At the r2SCAN level, MgGa3 [Pm-3m, #221] shows a mean atomic volume of 17.8 Å³ per atom.
At the r2SCAN level, KW2O6 [Fm-3m, #225] shows a r2SCAN full-QHA average linear CTE at 300 K of 4.6 10⁻⁶/K and a fraction of the positive thermal expansion cancelled by negative-Grüneisen phonons at 300 K (r2SCAN) of 5 %.
At the r2SCAN+rVV10 level, NaNbN2 [R-3m, #166] shows a ρ of 5.06 g cm⁻³ and an energy of cohesion of 5.41 eV atom⁻¹.
At the r2SCAN level, Th2Be2I [P6_3/mmc, #194] shows a mean atomic volume of 23.9 Å³ per atom.
At the r2SCAN, for the best-conducting or the mean polarisation level, BaMo2N4 [P6_322, #182] (remark: above a zero of ε1 at 0.30 eV that is too damped to count) shows a lowest plasmon energy (best-conducting or mean polarization) of 12.03 eV.
According to r2SCAN+rVV10, silver mercuric iodide [I-42m, #121] has a mean atomic volume of 36.5 Å³ per atom. Measurements on Ag2HgI4 (I-4) find a volume of 36.01 Å³/atom (diffraction).
According to PBEsol, HgPb2 [I4/mmm, #139] has an Allen–Dynes logarithmic average frequency of 4.4 meV, an intrinsic London penetration depth of 36 nm, a ξ0 (clean limit) of 233 nm, a superconducting gap variation over the Fermi surface of 30 %, an electron–phonon coupling constant times mean square phonon energy of 33 meV² and a depairing current density Jd of the defect-free crystal of 34 MA/cm².
At the r2SCAN level, Cs5AgCl4 [R-3m, #166] shows a high-frequency relative permittivity of 2.81, a wavenumber of the softest optical phonon of 25 cm-1, a highest Γ-point phonon frequency including LO–TO splitting of 148 cm-1 and a partial-Hessian vibrational wavenumber of Ag (other atoms frozen) of 47 cm-1.